DFT results

Within DFT-r2SCAN, Cs2AuInH6 in Cm is found to have a bulk elastic modulus of 9 GPa. Al1 As3 B1 Ga1 in P3m1, #156 (at p = 10 GPa) was studied in WC, where its atomic volume equals 18.0 Å3/atom. Te4 V1 W1 in Amm2, #38 was studied in DFT-r2SCAN, where its highest spin moment of any atom equals 1.255 μ_B. Within DFT-PBEsol, Mo1 Pt2 W1 in Pmmm, #47 (same cell size and shape as WMoRh₂) is found to have an intrinsic resistivity at 300 K of 26.7 μΩ-cm. Within DFT-r2SCAN, Cd2 S5 Se1 Zn4 in P1, #1 (+3% [001] uniaxial strain, lateral dimensions fixed) is found to have a lowest optical-branch frequency at the BZ center (negative for an imaginary mode) of 53.35 cm-1, a mean electronic dielectric constant ε∞ of 5.666 and a n_avg (long-wavelength limit, mean over directions) of 2.380. Within DFT-PBEsol, LaScNi2Sn2 in P-3m1 (at 3 GPa) is found to have an atomic volume of 19.7 Å3/atom. Pb2BiSbSe5 in Cm was studied in DFT-HSE06, where its calculated E_gap equals 0.94 eV. Ag1 Cu1 Mg1 Zr1 in F4̄3m, #216 was studied in DFT-PBEsol, where its density of states N(E) averaged over approximately EF ± 0.2 eV equals 0.480 states/eV per atom, its mean Fermi velocity ⟨vF⟩ equals 4.677 10⁵ m/s, its GH equals 42.21 GPa, its isotropic Young's modulus in the Voigt–Reuss–Hill (VRH) scheme equals 111.9 GPa, its C11 equals 139.9 GPa and its C12 equals 90.59 GPa. Within SevenNet-l3i5 (machine-learned potential), Be2 Hg1 S4 Zn1 in Cm, #8 (remark: without LO-TO splitting) is found to have a highest optical phonon frequency at Γ of 553 cm-1. Within DFT-r2SCAN, chalcopyrite CuBSe₂ in I4̄2d, #122 (+0.5% biaxial strain parallel to (001)) is found to have an atomic volume of 17.0 Å3/atom. Within TASK, Mg1 Se2 Zn1 in R3̄m, #166 (+2% biaxial strain parallel to (0001)) is found to have a calculated smallest direct gap of 2.065 eV. Within HSE03, BaMgAg2 in R-3m is found to have a density of states N(E) averaged over approximately EF ± 0.2 eV of 0.493 states/eV per atom, a mean Fermi velocity ⟨vF⟩ of 6.730 10⁵ m/s, a GH of 15.26 GPa, an isotropic Young's modulus in the Voigt–Reuss–Hill (VRH) scheme of 39.33 GPa, a C11 of 63.04 GPa and a C12 of 27.31 GPa. Ni3In2Sn in P6/mmm was studied in DFT-PBEsol, where its formation energy equals -0.25 eV per atom. Within DFT-PBEsol, Ca2 Y1 Zn1 in P4mm, #99 is found to have an atomic volume of 30.2 Å3/atom. Cu2 Ge1 Sr1 in R3̄m, #166 was studied in DFT-r2SCAN, where its formation energy equals -0.29 eV per atom. Within PET-OMAD-S (machine-learned potential), As4 Ga2 Sr3 in C2/m, #12 is found to have a GH of 14.38 GPa, an isotropic Young's modulus in the Voigt–Reuss–Hill (VRH) scheme of 38.22 GPa, a νH of 0.329, an aggregate compressional wave velocity VP of 3.339 km/s, a polycrystalline shear wave velocity of 1.686 km/s and a Debye temperature from elastic wave velocities of 190.9 K. Within DFT-PBEsol, ZrSnO4 in Cmmm (1 + 1 superlattice) is found to have a highest Gamma-point phonon wavenumber of the calculated cell of 744.0 cm-1. Br1 H2 I3 Tl2 in Fmm2, #42 (-1% biaxial strain parallel to (001)) was studied in DFT-PBEsol, where its atomic volume equals 30.2 Å3/atom. MgCuZnCdSe4 in I-4 was studied in DFT-r2SCAN, where its unit-cell edge length a equals 5.823 Å, its c-axis length equals 11.52 Å, its mass density equals 4.944 g/cm3, its mean nearest-neighbour distance equals 2.459 Å, its minimum distance from Se to its nearest neighbors equals 2.402 Å and its maximum distance from Se to its first-shell neighbors equals 2.638 Å. Within DFT-PBEsol, Na2H2SSe in Pm is found to have a static relative permittivity of 8.7. Within DFT (LDA), Br5 Cs4 Tl1 in I4, #79 (-0.5% biaxial strain parallel to (001)) is found to have a strain energy of 0.375 meV/atom and a half-trace of the in-plane stress tensor (compression negative) of -0.308 GPa. Measurements on unstrained PbTe (rocksalt, Fm-3m) find a highest zone-centre phonon of 25.81 cm⁻¹ (single crystal, 100 K, inelastic neutron scattering). Within DFT (LDA), rock-salt PbTe in Fm3̄m, #225 (+3.6% [111] uniaxial strain) (remark: without LO-TO splitting) is found to have a highest optical phonon frequency at Γ of 52 cm-1. Pt2 Se6 Sn1 in P3̄m1, #164 (+1.5% (0001) biaxial strain, out-of-plane dimension fixed) was studied in rVV10, where its lowest optical-branch frequency at the BZ center (negative for an imaginary mode) equals 21.72 cm-1. Mo1 N3 Y1 in Ama2, #40 was studied in r2SCAN+rVV10, where its formation energy equals -1.13 eV per atom.